Calculated properties

Within HSE06, Be1 Hg2 Te3 (space group P3m1, trigonal) is found to have a theoretical largest energy gap near the Fermi level of 0.550 eV and a theoretical energy separation between the highest filled and lowest empty states of 0.550 eV.
Within HSE06, Al at the Zn position in As1 Cs1 P2 Zn4 (space group P4/mmm, tetragonal) (1 in 16) is found to have a theoretical largest energy gap near the Fermi level of 0.503 eV and a theoretical energy separation between the highest filled and lowest empty states of 0.000 eV.
Cd5 S6 Se1 Zn2 (space group R3m, rhombohedral) was studied in HLE16, where its theoretical largest energy gap near the Fermi level equals 2.539 eV and its theoretical energy separation between the highest filled and lowest empty states equals 2.539 eV.
A neutral Ge vacancy in Ge2 Lu2 O7 (space group C2/m, monoclinic) (33-atom cell) was studied in r2SCAN-L, where its theoretical largest energy gap near the Fermi level equals 2.584 eV and its theoretical energy separation between the highest filled and lowest empty states equals 0.815 eV.
A neutral In-on-Ga antisite (site 2 of 5) in ordered In₀.₃₇₅Ga₀.₆₂₅Se₀.₇₅S₀.₂₅ (space group Pm, monoclinic) (32-atom cell) was studied in rVV10, where its theoretical largest energy gap near the Fermi level equals 0.205 eV and its theoretical energy separation between the highest filled and lowest empty states equals 0.205 eV.
Within HSE06, Fe1 Li1 Mg1 O3 (space group C2, monoclinic) is found to have a theoretical largest energy gap near the Fermi level of 3.516 eV, a theoretical energy separation between the highest filled and lowest empty states of 3.516 eV and a largest single-site spin moment (m_max) of 4.142 μB.
H1 I1 S1 Tl2 (space group P4mm, tetragonal) was studied in WC, where its theoretical largest energy gap near the Fermi level equals 1.288 eV and its theoretical energy separation between the highest filled and lowest empty states equals 1.288 eV.
Within PBEsol, a neutral Te vacancy (site 4 of 5) in ordered Cd₀.₂Hg₀.₄Zn₀.₄Te (space group Cm, monoclinic) (30-atom cell) is found to have a theoretical largest energy gap near the Fermi level of 0.256 eV and a theoretical energy separation between the highest filled and lowest empty states of 0.256 eV.
Zn substituting for Li in LiNb3O8 (space group P21/m) (1 in 4) was studied in r²SCAN, where its theoretical largest energy gap near the Fermi level equals 3.039 eV and its theoretical energy separation between the highest filled and lowest empty states equals 0.000 eV. When undoped LiNb3O8 (P21/c) is measured, the band gap is 3.89 eV (powder, optical absorption edge).
chalcopyrite CuAlS2 (space group I-42d) was studied in HSE06, where its theoretical largest energy gap near the Fermi level equals 3.147 eV and its theoretical energy separation between the highest filled and lowest empty states equals 3.147 eV. As measured, it has a band gap of 3.5 eV (chalcopyrite, direct).
Within HSE06, a neutral As vacancy (site 4 of 4) in ordered Ga₀.₅Al₀.₅P₀.₂₅As₀.₇₅ (space group Cm, monoclinic) (32-atom cell) (remark: doubtful) is found to have a theoretical largest energy gap near the Fermi level of 0.862 eV, a total spin magnetic moment of the cell of 0.000 μB and a largest single-site spin moment (m_max) of 0.000 μB.
Sc at the Ba position in Ba1 Ni1 O3 (space group P6₃mc, hexagonal) (1 in 6) was studied in HSE06, where its theoretical largest energy gap near the Fermi level equals 1.747 eV, its theoretical energy separation between the highest filled and lowest empty states equals 0.000 eV, its total spin magnetic moment of the cell equals 1 μB and its largest single-site spin moment (m_max) equals 0.498 μB.
Within HISS, a neutral Te vacancy (site 1 of 4) in a sheet of ReTe2 (36-atom cell) is found to have a theoretical largest energy gap near the Fermi level of 1.024 eV and a theoretical energy separation between the highest filled and lowest empty states of 1.024 eV.
Within HSE06, a neutral W vacancy in In1 O8 Sc1 W2 (space group P3̄m1, trigonal) (36-atom cell) is found to have a theoretical largest energy gap near the Fermi level of 4.409 eV and a theoretical energy separation between the highest filled and lowest empty states of 4.409 eV.
O8 Si1 Ti3 (space group P2/m, monoclinic) was studied in LC-ωPBE, where its theoretical largest energy gap near the Fermi level equals 8.560 eV and its theoretical energy separation between the highest filled and lowest empty states equals 8.560 eV.
Within HSE06, O3 Si1 Zn1 (space group Pnma, orthorhombic) is found to have a theoretical largest energy gap near the Fermi level of 5.889 eV and a theoretical energy separation between the highest filled and lowest empty states of 5.889 eV.
Within r²SCAN, Zr at the Hf position in Cu1 Hf1 S3 Tl1 (space group Cmcm, orthorhombic) (1 in 6) is found to have a theoretical largest energy gap near the Fermi level of 0.999 eV and a theoretical energy separation between the highest filled and lowest empty states of 0.999 eV.
Within PBEsol, W at the Re position in Ba2 Li1 N4 Re1 (space group P2₁/m, monoclinic) (12.5% W) is found to have a theoretical largest energy gap near the Fermi level of 1.728 eV and a theoretical energy separation between the highest filled and lowest empty states of 0.079 eV.
Cd5 Mg1 S5 Se1 (space group P3m1, trigonal) was studied in DSH, where its theoretical largest energy gap near the Fermi level equals 2.410 eV and its theoretical energy separation between the highest filled and lowest empty states equals 2.410 eV.
A neutral U vacancy in Cl4 Cs2 O2 U1 (space group C2/m, monoclinic) (36-atom cell) was studied in DSH, where its theoretical largest energy gap near the Fermi level equals 3.174 eV and its theoretical energy separation between the highest filled and lowest empty states equals 2.558 eV.
Within GAM, Lu at the Y position in double perovskite Ba₂YSbO₆ (1 in 4) is found to have a theoretical largest energy gap near the Fermi level of 4.013 eV and a theoretical energy separation between the highest filled and lowest empty states of 4.013 eV.
Neutral interstitial O in S2 Se1 Zn3 (space group I4̄m2, tetragonal) (30-atom cell) was studied in DD-r2SCANH, where its theoretical largest energy gap near the Fermi level equals 3.386 eV and its theoretical energy separation between the highest filled and lowest empty states equals 3.386 eV.
Ir at the Ti position in ilmenite-type ZnTiO₃ (1 in 8) was studied in DD-r2SCANH, where its theoretical largest energy gap near the Fermi level equals 2.215 eV, its theoretical energy separation between the highest filled and lowest empty states equals 2.215 eV, its total spin magnetic moment of the cell equals 1 μB and its largest single-site spin moment (m_max) equals 0.602 μB. Experiment gives undoped ZnTiO3 (R-3) a band gap of 3.1 eV.
Ge1 N2 Sr1 (space group P2₁/c, monoclinic) was studied in HSE06, where its theoretical largest energy gap near the Fermi level equals 3.950 eV and its theoretical energy separation between the highest filled and lowest empty states equals 3.950 eV.
A neutral Mg-on-La antisite in La2 Mg1 O6 Ti1 (space group C2/m, monoclinic) (30-atom cell) was studied in DSH (remark: doubtful), where its theoretical largest energy gap near the Fermi level equals 3.915 eV.
Within HSE12, ordered Hf₀.₈Ti₀.₂S₀.₈Se₁.₂ (space group P3m1, trigonal) is found to have a theoretical largest energy gap near the Fermi level of 0.866 eV and a theoretical energy separation between the highest filled and lowest empty states of 0.866 eV.
Within PBEsol+D3, Se substituting for Br in Rb2CdCl2Br2 (space group I4/mmm) (1 in 10) is found to have a theoretical largest energy gap near the Fermi level of 1.991 eV and a theoretical energy separation between the highest filled and lowest empty states of 0.000 eV.
Within HSE06, Sc7CoCl12 (space group R-3) is found to have a theoretical largest energy gap near the Fermi level of 0.818 eV and a theoretical energy separation between the highest filled and lowest empty states of 0.818 eV.
Sn substituting for Al (site 6 of 7) in Al7P5As2 (space group Cm) (1 in 21) was studied in HSE06, where its theoretical largest energy gap near the Fermi level equals 2.040 eV and its theoretical energy separation between the highest filled and lowest empty states equals 0.000 eV.
Within HSE06, Cd4 S7 Zn3 (space group Imm2, orthorhombic) is found to have a theoretical largest energy gap near the Fermi level of 2.409 eV and a theoretical energy separation between the highest filled and lowest empty states of 2.409 eV.
A neutral C-on-Si antisite (site 2 of 4) in ordered Sn₀.₁₂₅Si₀.₈₇₅C (space group C2, monoclinic) (48-atom cell) was studied in HSE06, where its theoretical largest energy gap near the Fermi level equals 2.351 eV and its theoretical energy separation between the highest filled and lowest empty states equals 2.351 eV.
Cu at the Ga position in hexagonal YGaO₃ (space group P6₃cm, hexagonal) (1 in 6) was studied in HSE06, where its theoretical largest energy gap near the Fermi level equals 2.502 eV and its theoretical energy separation between the highest filled and lowest empty states equals 2.246 eV.